With SevenNet-l3i5 (machine-learned potential), we obtain for Ta3Cr2Mo4 (P-3m1) (+2.25% uniaxial strain along [1-100]) a volume per atom of 15.8 Å^3/atom.
Calculations on Ge2MnTe4 (R-3m, no. 166) ((0001) in-plane biaxial strain of +1.5%) with r²SCAN+rVV10 yield a volume per atom of 27.7 Å^3/atom.
Calculations on Ag2AlGaSe4 (I-4, no. 82) ((001) in-plane biaxial strain of -1.6%) with PET-MAD-S 1.6 (machine-learned potential) yield a volume per atom of 24.5 Å^3/atom.
Calculations on Co2Ag3Al3 (P4/mmm, no. 123) (10 GPa) with DFT-LDA yield a volume per atom of 12.8 Å^3/atom.
Calculations on Cu2ZrSe2Te (Imm2, no. 44) with DFT (PBEsol) yield a volume per atom of 23.5 Å^3/atom.
Calculations on HgZn3S3Te (P3m1) with PET-MAD-S 1.6+D3(BJ) (machine-learned potential) yield a volume per atom of 22.9 Å^3/atom.
Calculations on Au2AgSb (P4/mmm, no. 123) with DFT-LDA yield a volume per atom of 18.6 Å^3/atom.
With DFT-LDA, we obtain for cubic tungsten trioxide a volume per atom of 13.6 Å^3/atom. Measurements on WO3 (P21/c) find a volume of 13.24 Å³/atom (diffraction).
With DFT (PBEsol), we obtain for V2MoCoIr2Si3 (Amm2) a volume per atom of 13.2 Å^3/atom.
With DFT (r2SCAN), we obtain for CaSe2 (C2/c, no. 15) a volume per atom of 26.0 Å^3/atom.
Calculations on NbTaSi3C5 (P3m1) with SevenNet-l3i5 (machine-learned potential) yield a volume per atom of 12.0 Å^3/atom.
Calculations on NbV7B8 (C2, no. 5) with DFT (PBEsol) yield a volume per atom of 9.2 Å^3/atom.
Calculations on Mg4S2SeTe (P3m1) with MACE-MPA-0 (machine-learned potential) yield a volume per atom of 26.9 Å^3/atom.
With SOGGA, we obtain for ScRhSnAl4 (P4/mmm, no. 123) ((100) in-plane biaxial strain of -1%) a volume per atom of 17.3 Å^3/atom.
Calculations on YPd4Cu2In (R-3m, no. 166) with DFT (r2SCAN) yield a volume per atom of 16.2 Å^3/atom.
Calculations on Pd2Cu2Sn (C2/m, no. 12) ((001) in-plane biaxial strain of +1%) with PET-OMat-S (machine-learned potential) yield a volume per atom of 15.2 Å^3/atom.
With DFT (PBEsol), we obtain for YSc2Te3 (P-3m1) a volume per atom of 25.7 Å^3/atom.
With SevenNet-0 (machine-learned potential), we obtain for Fe2PtNiN (P4/mmm, no. 123) (10 GPa) a volume per atom of 10.7 Å^3/atom.
Calculations on Sr3In2O6 (I4/mmm, no. 139) with DFT (r2SCAN) yield a volume per atom of 15.8 Å^3/atom.
Calculations on C18H16N2O4 (P-1, no. 2) ((100) in-plane biaxial strain of -2%) with rVV10 yield a volume per atom of 9.1 Å^3/atom. When unstrained C18H16N2O4 (P-1) is measured, the volume is 9.92 Å³/atom (293 K, diffraction).
Calculations on V3CAs (Cmcm) with DFT (r2SCAN) yield a volume per atom of 12.0 Å^3/atom. In the lab, it shows a volume of 12.21 Å³/atom (diffraction).
Calculations on ZrNbNi2Ge2 (Pmn2_1, no. 31) with SevenNet-0 (machine-learned potential) yield a volume per atom of 15.2 Å^3/atom.
Calculations on AuAgPd6In4 (P3m1, no. 156) with MACE-MPA-0 (machine-learned potential) yield a volume per atom of 17.7 Å^3/atom.
Calculations on W2AlPt (Pmmm) with DFT (r2SCAN) yield a volume per atom of 15.3 Å^3/atom.
Calculations on Ti2RhNi8 (C2/m) with DFT (PBEsol) yield a volume per atom of 11.4 Å^3/atom.
Calculations on Mg5La (P4/mmm) with DFT (PBEsol) yield a volume per atom of 24.7 Å^3/atom.
With DFT (r2SCAN), we obtain for Al2Ga2NAs3 (P3m1, no. 156) a volume per atom of 19.8 Å^3/atom.
Calculations on ZrNbSi2Bi2 (P4mm) (+1.2% uniaxial strain along [001]) with DFT (r2SCAN) yield a volume per atom of 20.7 Å^3/atom.
With PET-MAD-S 1.6+D3(BJ) (machine-learned potential), we obtain for C14H4S12 (P2_1, no. 4) (-1.6% [100] uniaxial strain) a volume per atom of 15.5 Å^3/atom. In experiments on unstrained C14H4S12 (P21), the volume is 16.21 Å³/atom (210 K, diffraction).
With rVV10, we obtain for C9H5N (P-1, no. 2) (4 GPa) a volume per atom of 9.0 Å^3/atom. Experiment gives C9H5N (P-1) at ambient pressure a volume of 11.28 Å³/atom (120 K, diffraction).
Calculations on La3Rh2NiSn3 (P-62m, no. 189) with DFT-LDA yield a volume per atom of 21.4 Å^3/atom.
Calculations on LaAlTeSe (Pm, no. 6) (-2.25% [010] uniaxial strain) with DFT (PBEsol) yield a volume per atom of 26.0 Å^3/atom.